DFT results

TaIrSi (Pnma), (010) surface, 7.6 Å film by r²SCAN → DOS near E<sub>F</sub> (about ±0.2 eV) 0.582 states/eV per atom
Ni2Ge (Pnma), (001) surface, 10.9 Å film by PBE → E<sub>vac</sub> − E<sub>F</sub> 4.49 eV
HgCr2S4 (I41/amd), Sb substituting for Hg, 1 in 4 by BLYP → net magnetic moment of the simulation cell (spin only) 23.22 μ_B, maximum local spin moment 2.767 μ_B
MgAl3 (Cmmm) by PBE (remark: doubtful) → DOS near E<sub>F</sub> (about ±0.4 eV) 0.354 states/eV per atom
cubic RuTe<sub>2</sub>, I-on-Te substitution (ITe), site fraction 1/16 by PBEsol (remark: doubtful: it includes the strain energy of another functional's geometry) → substitutional energy 0.68 eV
lead tin oxide PbSnO<sub>3</sub> (No. 63), neutral Pb-on-Sn antisite defect (PbSn), 30-site supercell, all Δμ = 0 relative to the elemental phases by optB88-vdW (remark: doubtful: it includes the strain energy of another functional's geometry) → E<sub>f</sub> 2.48 eV
In<sub>2</sub>Al<sub>2</sub>PAs<sub>3</sub> (No. 25) by PBEsol → Debye temperature derived from elastic moduli 310.9 K
ordered Ge<sub>0.25</sub>Si<sub>0.75</sub> (No. 148), neutral Si monovacancy (VSi), 32-atom host supercell, Ge-rich regime by PBEsol (remark: doubtful: it includes the strain energy of another functional's geometry) → E<sub>f</sub> 1.79 eV
MgZnSiO<sub>4</sub> (No. 24), neutral Zn monovacancy (VZn), 28-atom host supercell by PBE+D3 → net magnetic moment of the simulation cell (spin only) 2 μ_B, maximum local spin moment 0.315 μ_B
CrSiTe3 (R-3) by rev-vdW-DF2 → net magnetization 0.60 μB/atom; vs experiment: saturation moment per atom = 0.56 μB (single crystal, 2 K, vibrating sample magnetometry)
intermetallic LiRuGa<sub>2</sub> (No. 225), (110) face, d<sub>slab</sub> = 8.6 Å by PBE → E<sub>surf</sub> 0.94 J m-2
WC-type NbN (P-6m2), under -0.5% of biaxial strain in the (0001) plane by r²SCAN → DOS near E<sub>F</sub> (about ±0.4 eV) 0.095 states/eV per atom
orthorhombic tridymite (SiO<sub>2</sub>) (No. 20), (110) face, d<sub>slab</sub> = 4.4 Å by LDA → ionisation energy 8.70 eV; vs experiment: SiO2 (amorphous): ionisation energy = 9.4 eV
MoSeTe (No. 160) by SevenNet-0+D3(BJ) (machine-learned potential) → K<sub>0</sub> 53 GPa
LiOH (No. 129), neutral interstitial H (H<sub>i</sub>), 48-site supercell, all Δμ = 0 relative to the elemental phases by PET-OMat-S (machine-learned potential) (remark: doubtful: it includes the strain energy of another functional's geometry) → E<sub>f</sub> 1.70 eV
ordered Hf<sub>0.5</sub>Ti<sub>0.5</sub>N (No. 12) by PBEsol → formation energy -1.95 eV atom⁻¹
chalcopyrite CuGaSe<sub>2</sub>, (110) face, d<sub>slab</sub> = 8.0 Å by rev-vdW-DF2 → ionisation energy 5.19 eV
Pb<sub>3</sub>S<sub>2</sub>Se (No. 71), (001) face, d<sub>slab</sub> = 19.0 Å by r²SCAN → ionisation energy 4.31 eV
ordered Hf<sub>0.75</sub>Zr<sub>0.25</sub>O<sub>2</sub> (No. 25), N-on-O substitution (NO) (site 6 of 6), site fraction 1/16 by PBEsol (remark: doubtful: it includes the strain energy of another functional's geometry) → substitutional energy 5.28 eV
sodium tantalum niobium oxide Na<sub>2</sub>TaNbO<sub>6</sub> (No. 148) by SCAN → calculated largest energy gap near the Fermi level 2.635 eV, calculated energy gap between occupied and unoccupied states 2.635 eV
beta-Ge<sub>3</sub>N<sub>4</sub> by PBEsol → unit cell dimension a 8.094 Å, cell parameter along the c axis 3.098 Å, ρ<sub>calc</sub> 5.176 g cm⁻³, average nearest-neighbor distance 1.846 Å, minimum nearest-neighbour distance 1.843 Å; vs experiment: a = 8.028, c = 3.077 Å (β); Ge3N4 (rhombohedral, R-3): density = 5.25 g/cm³ (pycnometry)
alpha-WP<sub>2</sub>, (110) face, d<sub>slab</sub> = 11.6 Å by LDA → DOS near E<sub>F</sub> (about ±0.2 eV) 0.469 states/eV per atom
H4Pb2CuO4BrCl (P4mm) by PBE+U → average volume per atom 15.8 Å³/atom
lanthanum tantalum oxide LaTaO<sub>4</sub> (No. 119), (100) face, d<sub>slab</sub> = 6.0 Å by r²SCAN → E<sub>surf</sub> 0.74 J m-2